{"formula": "CaYSeS", "sg": "R3m", "xc": "optPBE-vdW", "energy of formation [eV/atom]": -2.11}
{"formula": "LuY₄", "sg": "I4/m", "xc": "HSE06", "remark": "doubtful: it includes the strain energy of another functional's geometry", "energy of formation [eV/atom]": 0.07}
{"formula": "RuMo₅Al₂", "sg": "P4̄m2", "xc": "HSE06", "remark": "doubtful: it includes the strain energy of another functional's geometry", "energy of formation [eV/atom]": -0.25}
{"formula": "Zr₄Al₇B", "sg": "P6̄m2", "xc": "PBEsol", "energy of formation [eV/atom]": -0.37}
{"formula": "ordered Cd₀.₅Mg₀.₅Se", "sg": "Pmc2₁", "xc": "r²SCAN", "energy of formation [eV/atom]": -1.12}
{"formula": "YLuZrP₃", "sg": "Cmcm", "xc": "MS-B86bl", "remark": "doubtful: it includes the strain energy of another functional's geometry", "energy of formation [eV/atom]": -1.55}
{"formula": "Cu₃SbS₄", "sg": "P4̄3m", "xc": "PET-OMAD-S (machine-learned potential)", "energy of formation [eV/atom]": -0.26, "lab value": "Cu3SbS4 (I-42m): formation enthalpy -248 kJ/mol (powder, 298 K, EMF)"}
{"formula": "YAgGa2Al", "sg": "I-4m2", "xc": "PET-OMat-S (machine-learned potential)", "energy of formation [eV/atom]": -0.44}
{"formula": "CsRbLi2Se2", "sg": "P4mm", "xc": "SevenNet-l3i5 (machine-learned potential)", "energy of formation [eV/atom]": -1.20}
{"formula": "IrPt₅Ni₃", "sg": "P31m", "xc": "r2SCAN+rVV10", "energy of formation [eV/atom]": -0.06}
{"formula": "PbZnS₂", "sg": "R3̄m", "xc": "RPA@r2SCAN", "energy of formation [eV/atom]": -0.71}
{"formula": "Hg2SSe", "sg": "P63mc", "xc": "r²SCAN", "energy of formation [eV/atom]": -0.23}
{"formula": "AuAlS₂", "sg": "P2/c", "xc": "PBEsol", "energy of formation [eV/atom]": -0.71}
{"formula": "ZnCN₂", "sg": "R3̄m", "xc": "RPA@r2SCAN", "energy of formation [eV/atom]": -0.01}
{"formula": "InGa₃Al₂Sb₆", "sg": "Cm", "xc": "PBEsol", "energy of formation [eV/atom]": -0.10}
{"formula": "Cd₆S₂Se₃Te", "sg": "P3m1", "xc": "PBEsol", "energy of formation [eV/atom]": -0.54}
{"formula": "CoNi7", "sg": "Fm-3m", "xc": "TM", "energy of formation [eV/atom]": 0.00}
{"formula": "KAuF4", "sg": "I4/mcm", "xc": "LDA", "energy of formation [eV/atom]": -1.98}
{"formula": "Pd₅In", "sg": "P6̄2m", "xc": "MACE-MPA-0 (machine-learned potential)", "energy of formation [eV/atom]": -0.31}
{"formula": "ordered Zn₀.₂Cd₀.₈Se", "sg": "I4̄", "xc": "r2SCAN+SOC", "energy of formation [eV/atom]": -0.77}
{"formula": "Li2AcAlSe3S", "sg": "Cm", "xc": "HSE06", "energy of formation [eV/atom]": -1.63}
{"formula": "Hf₃Sn", "sg": "Pm3̄n", "xc": "PET-OMat-S (machine-learned potential)", "energy of formation [eV/atom]": -0.21}
{"formula": "Cd₄Hg₃S₆Se", "sg": "R3m", "xc": "r²SCAN", "energy of formation [eV/atom]": -0.57}
{"formula": "TaCu3", "sg": "Pm-3m", "xc": "rVV10", "energy of formation [eV/atom]": 0.33}
{"formula": "ZnTl₂SiP₄", "sg": "I4̄2m", "xc": "WC", "energy of formation [eV/atom]": 0.02}
{"formula": "BaCdBiH", "sg": "P3m1", "xc": "RPA@r2SCAN", "energy of formation [eV/atom]": -0.63}
{"formula": "Li₂OsCl₆", "sg": "R3̄", "xc": "r2SCAN+D3(BJ)", "energy of formation [eV/atom]": -1.32}
{"formula": "InGa4AlNAs5", "sg": "Cm", "xc": "PBEsol", "energy of formation [eV/atom]": -0.25}
{"formula": "V₆PtMg", "sg": "Pm3̄", "xc": "PBEsol", "energy of formation [eV/atom]": -0.04}
{"formula": "TiRhCuGa", "sg": "F4̄3m", "xc": "BEEF-vdW", "energy of formation [eV/atom]": -0.49}
{"formula": "CdSiN₂", "sg": "I4̄m2", "xc": "rev-vdW-DF2", "energy of formation [eV/atom]": 0.39}
{"formula": "RbZnCdBO₃Cl₂", "sg": "R3", "xc": "r²SCAN", "energy of formation [eV/atom]": -1.96}